First-principles data

Task: estimate the r2SCAN+rVV10 result for AgSb₃(101̄4) surface (space group R3̄m).
Answer: surface energy γ 0.5 J/m²

Q: What does PBEsol give for Ti₅Ag₂C₃ (space group R3̄m)?
A: The enthalpy of formation is -0.6 eV atom⁻¹.

Task: estimate the r2SCAN result for Ca₃YSi₄ (space group Pmm2).
Answer: energy width of the hyperbolic regime 0.00 eV, C*ab 4, L* 68, a* -3, CIELAB b* -1 and minimum plasma energy over polarizations 1.35 eV

Task: estimate the r2SCAN's bands fitted to HSE06's (with spin-orbit coupling) result for Sr₂CdSb₂ (space group Cmc2₁) (temperature: 600, bands: hse06, carriers: holes, doping: 19).
Answer: input bandgap (HSE06+SOC) 0.97 eV

Q: What does r2SCAN give for Ba₂PbTiO₆ (space group Fm3̄m)?
A: The modulus of elasticity in shear is 90 GPa and the Young modulus is 225 GPa.

Q: What does Meep, on r2SCAN with the gap of HSE06 give for Pt5P5HS5Cl2 (space group Cc)?
A: The extinction ratio of the wire grid at 248 nm is 53.1 dB.

Q: What does r2SCAN give for the (010) surface of ScGe2 (space group Cmcm)?
A: The WF is 4.9 eV.

Task: estimate the r2SCAN result for ScTaC₂ (space group R3̄m).
Answer: magnetic moment 0.0 μB/atom

Task: estimate the r2SCAN result for Ba₄Zr₃TiO₁₂ (space group P4/mmm).
Answer: mean atomic volume 14 Å³/atom

Task: estimate the r2SCAN result for CaPd₆AgN (space group F4̄3m).
Answer: mean atomic volume 15 Å³/atom

Task: estimate the r2SCAN result for KPtBi (space group P2₁3).
Answer: bulk modulus 35 GPa

Q: What does r2SCAN+rVV10 give for the (001) surface of InAsSe (space group Pnma)?
A: The surface energy γ is 0.2 J/m².

Task: estimate the strained cells' stresses (r2SCAN+rVV10) result for CsKSn₂Sb₂ (space group P3m1) (temperature: 300, bands: hse06, carriers: electrons, doping: 19).
Answer: longitudinal elastic modulus (AMSET input) 45 GPa

Task: estimate the PBEsol+U+V (U and V by linear response) result for ferberite (FeWO4) (space group P2/c) (element: Fe).
Answer: highest PBEsol+U+V on-site magnetic moment 3.43 Bohr magnetons

Task: estimate the r2SCAN result for Fe5CoB2 (space group Amm2).
Answer: mean atomic volume 10 Å³/atom

Task: estimate the Eliashberg theory (on r2SCAN's linear response, with PBEsol's spin-orbit correction) result for PtTe (space group R-3m).
Answer: λep⟨(ħω)²⟩ in r²SCAN, including any correction for spin–orbit coupling 65 meV² and logarithmic average phonon frequency ω_log in r2SCAN, including any spin-orbit correction 9.5 meV

Q: What does Eliashberg theory (on r2SCAN's linear response, with PBEsol's spin-orbit correction) give for Sr2GaIrAsO3 (space group P4/nmm) (spin-orbit: if heavy)?
A: The coherence length ξ of the defect-free superconductor from r2SCAN, with any correction for spin-orbit interaction is 77 nm, the relative spread of the superconducting gap over the Fermi surface (r2SCAN, with any SOC correction) is 28 % and the λep⟨(ħω)²⟩ in r²SCAN, including any correction for spin–orbit coupling is 210 meV².

Q: What does HSE06 with spin-orbit coupling give for Tl₂Pb₂O₃ (space group C2/c)?
A: The Eg,dir − Eg (HSE06+SOC) is 0.23 eV and the HSE06 energy gap without minus with spin-orbit interaction is 0.06 eV.

Task: estimate the r2SCAN result for Be4Si11H21 (space group P-1).
Answer: mean atomic volume 15 Å³/atom

Task: estimate the r2SCAN+rVV10 result for Bi6TaO12 (space group R-3).
Answer: density 9.44 g cm⁻³, energy relative to competing phases 48 meV per atom, cohesion energy 4.68 eV atom⁻¹ and N(EF) 0.51 per eV per atom

Q: What does r2SCAN give for FeCo₄Ni₃ (space group I4/mmm)?
A: The modulus of elasticity in shear is 75 GPa and the Young modulus is 201 GPa.

Q: What does phonons alone in r2SCAN, at 300 K give for CoAl₄Ge (space group I4/mcm) (spin-orbit: if heavy)?
A: The intrinsic (phonon-limited) resistivity ρe-ph at room temperature (r²SCAN plus SOC correction, if any) is 32.06 μΩ-cm and the electron λ_mfp (300 K, r2SCAN, any SOC correction applied) is 5.2 nm.

Task: estimate the r2SCAN+rVV10 result for Hf₃Te₄ (space group P6₃/m).
Answer: modulus of elasticity in shear 33 GPa and Young modulus 83 GPa

Task: estimate the r2SCAN+rVV10, for the best-conducting or the mean polarisation result for HfSn3S6 (space group R3m) (remark: above a zero of ε1 at 1.06 eV that is too damped to count).
Answer: lowest plasmon excitation energy (polarization-averaged or polarized along the best-conducting direction) 18.37 eV

Q: What does r2SCAN+rVV10 give for ordered CdSb₀.₂₅P₀.₇₅ (space group Pc)?
A: The mean atomic volume is 23 Å³/atom.

Q: What does r2SCAN give for MgZn4O5 (space group Imm2)?
A: The bulk modulus is 144 GPa.

Task: estimate the r2SCAN result for AlMoReO₆ (space group P4₂nm).
Answer: mean atomic volume 10 Å³/atom

Task: estimate the r2SCAN result for YTa₃O₆ (space group C2/m).
Answer: enthalpy of formation -2.7 eV atom⁻¹

Task: estimate the rev-vdW-DF2 result for ZrMo6O20 (space group C2).
Answer: magnetic moment 0.0 μB/atom

Q: What does HSE06 give for delafossite AgAlO2 (space group R-3m)?
A: The computed Eg^dir is 4.16 eV, the bandgap calculated with spin–orbit coupling (SOC) is 2.83 eV, the density is 6.28 g cm⁻³ and the energy relative to competing phases is -32 meV per atom.
Experimentally, it has an optical gap of 3.6 eV (powder, diffuse reflectance).

Q: What does rev-vdW-DF2 give for GeSe (space group Cmcm)?
A: The computed Eg^dir is 0.11 eV.
In the lab, GeSe (orthorhombic layered, Pnma) shows a smallest direct gap of 1.21 eV (300 K, photoreflectance).

Task: estimate the r2SCAN result for V5Si3 (space group I4/mcm).
Answer: enthalpy of formation -0.6 eV atom⁻¹
Experimentally, it has a formation enthalpy of -395 kJ/mol.